Simulation summary

DFT-PBE gives Ag3Ca3P2As (P-6, No. 174) (remark: without LO-TO splitting) an ω_max(Γ) of 242 cm-1.

DFT-PBE predicts that ordered Al1.5Ga0.5O3 (Cm, No. 8) (remark: without LO-TO splitting) has an ω_max(Γ) of 781 cm-1.

DFT-PBE gives AlIrRuTi (P4mm, No. 99) (uniaxial [001] strain of +1.5%) (remark: without LO-TO splitting) an ω_max(Γ) of 392 cm-1.

PET-MAD-S 1.6 (machine-learned potential) predicts that K2Na2PBr (P4mm) (remark: without LO-TO splitting) has an ω_max(Γ) of 259 cm-1.

PET-MAD-S 1.6 (machine-learned potential) gives V3TaSi3Ge (Pm, No. 6) (remark: doubtful: it relaxed to a cell whose proportions differ from the given one's by over 8%; without LO-TO splitting) an ω_max(Γ) of 424 cm-1.

DFT-PBE predicts that ordered Mg0.5Zn0.5O (P4/mmm, No. 123) (uniaxial [110] strain of -0.8%) (remark: without LO-TO splitting) has an ω_max(Γ) of 479 cm-1.

DFT-PBEsol predicts that CdPbSSe (R3m, No. 160) (remark: without LO-TO splitting) has an ω_max(Γ) of 203 cm-1.

MACE-MPA-0 (machine-learned potential) gives Ni2RhFe (F-43m, No. 216) (remark: without LO-TO splitting) an ω_max(Γ) of 201 cm-1.

DFT (LDA) predicts that zinc-blende gallium arsenide (F-43m, No. 216) (remark: without LO-TO splitting) has an ω_max(Γ) of 269 cm-1. In experiments on it, the highest zone-centre phonon is 268.2 cm⁻¹ (far-infrared ellipsometry).

MACE-MPA-0 (machine-learned potential) predicts that Ni4PtCo2Fe (P-4m2, No. 115) (remark: without LO-TO splitting) has an ω_max(Γ) of 242 cm-1.

PET-OMAD-S (machine-learned potential) gives HfSnGe2 (R3m, No. 160) (remark: without LO-TO splitting) an ω_max(Γ) of 245 cm-1.

DFT-PBEsol gives ordered Sn0.5Si0.5C (R3m, No. 160) (remark: without LO-TO splitting) an ω_max(Γ) of 806 cm-1.